Simulation summary

compound; theory; remark; formation energy from the elements [eV per atom]; observed
B11 TiCu; LDA; doubtful: it includes the strain energy of another functional's geometry; -0.15; formation enthalpy = -22.2 kJ/mol (powder, calorimetry)